First-principles data

Mo1 Ni1 P1 (space group #62), chromium incorporated on the molybdenum sublattice, 1 in 8
functional: HSEsol
DOS within ~0.4 eV of EF: 0.410 states/eV per atom
spin polarization P close to the Fermi level: 8.64 %
net spin magnetic moment per cell: 5.445 μB
maximum spin magnetic moment on a single atom: 3.352 μB

In1 S1 (space group #58), germanium incorporated on the sulfur sublattice, 1 in 16
functional: MS1
theoretical max. energy gap near EF: 1.411 eV
theoretical highest occupied to lowest unoccupied eigenvalue gap: 1.411 eV
experiment: undoped In1 S1 (orthorhombic, Pnnm): band gap = 2.11 eV (single crystal, 10 K, optical absorption)

Pd1 V8 (space group #139)
functional: HSE
DOS within ~0.4 eV of EF: 0.771 states/eV per atom

Zr2MoO6 (space group C2/m)
functional: DFT-LDA
net magnetization: 0.2 Bohr magnetons per atom

Nb1 Se4 Te2 Ti2 (space group #12)
functional: HSE
remark: doubtful: it includes the strain energy of another functional's geometry
formation energy: -1.0 eV atom⁻¹

ScCuGe (space group P-62m), (10-10) surface, 16.7 Å film
functional: GGA-PBEsol
surface energy per unit area: 1.9 J/m²

As1 Hf2 P1 (space group #160), (112̄0)-oriented surface, 7.3 Å film
functional: mBEEF
work function φ: 4.1 eV

Mo1 Nb1 W2 (space group #216)
functional: MACE-MPA-0 (machine-learned potential)
VRH shear modulus G: 124.1 GPa
Hill Young's modulus EH: 330.6 GPa
stiffness matrix element C11: 566.8 GPa
stiffness matrix element C12: 207.5 GPa
stiffness matrix element C44: 96.56 GPa
polycrystalline Poisson's ratio ν (Hill average): 0.332

C3 Hf4 N2 Ta1 (space group #8), neutral nitrogen vacancy defect (next to 4 Hf and 2 Ta), 30-atom cell
functional: HSE
DOS within ~0.4 eV of EF: 0.210 states/eV per atom

SrPb2O2BrCl (space group P-1)
functional: r²SCAN+rVV10
hole effective mass (harmonic mean over directions): 2.716 m_0
E_mix (ref. SrPb₂O₂Cl₂ and SrPb₂O₂Br₂, both C2/m): 1.713 meV/atom

Ba1 Ca6 (space group #148), (101̄0)-oriented surface, 9.5 Å film
functional: optB86b-vdW
DOS within ~0.2 eV of EF: 1.634 states/eV per atom

Ba3CaMg (space group Cmcm)
functional: OFR2
remark: doubtful: it includes the strain energy of another functional's geometry
formation energy: 0.0 eV atom⁻¹